DFT results

rutile magnesium difluoride (space group P4_2/mnm) by DFT (PBE) -> formation energy per atom -3.52 eV per atom [measured: formation enthalpy = -1124 kJ/mol (quoted CODATA key value)]
NaCu6As3 (space group Cm) by DFT (r2SCAN) -> calculated band gap 0.00 eV
KCu3O4 (space group P4/mmm) by DFT (r2SCAN) -> density 4.23 g/cm3, formation energy with respect to competing phases 36 meV per atom, atomisation energy per atom 3.91 eV per atom
W2TcIr (space group Pmm2), (101) surface by DFT (r2SCAN) -> surface energy σ 2.80 J m⁻²
NiHfWO6 (space group P42nm) by r2SCAN+U -> density 8.34 g/cm3, formation energy with respect to competing phases 56 meV per atom
VRh (space group Pm-3m) by DFT (r2SCAN) -> mean atomic volume 13.9 Å³ per atom [measured: VRh (P4/mmm): volume = 13.58 Å³/atom (diffraction)]
RbLiMoO4 (space group P63) by DFT (r2SCAN) -> mean atomic volume 17.9 Å³ per atom
Na2Cu3MgO6 (space group P-1) by DFT (r2SCAN) -> maximum atomic magnetic moment μ_max 0.60 μ_B, μ_0M_s 0.00 T, magnetic energy difference ΔE = E_other − EFM (lowest-energy other order) -5.9 meV per magnetic atom
ScMn2 Laves phase by DFT (PBE) -> formation energy per atom -0.12 eV per atom
PdPtSe2 (space group Pmna) by hybrid DFT (HSE06) -> calculated band gap 0.43 eV
LaCo2 (space group R3m) by DFT (r2SCAN) -> mean atomic volume 16.8 Å³ per atom
samarium cobalt oxide (space group Pnma) by DFT (PBE) -> formation energy per atom -2.22 eV per atom
YPd2Cd (space group Fm-3m) by DFT (r2SCAN) -> mean atomic volume 19.1 Å³ per atom
ScMoO4 (space group I4_1/a) by DFT (r2SCAN) -> mean atomic volume 10.9 Å³ per atom
LuSb3F12 (space group Cm) by DFT (r2SCAN) -> mean atomic volume 14.9 Å³ per atom
B-type gadolinium(III) oxide by DFT (PBE) -> density 8.18 g/cm3, formation energy with respect to competing phases 38 meV per atom, atomisation energy per atom 6.77 eV per atom [measured: density = 8.298 g/cm³ (monoclinic)]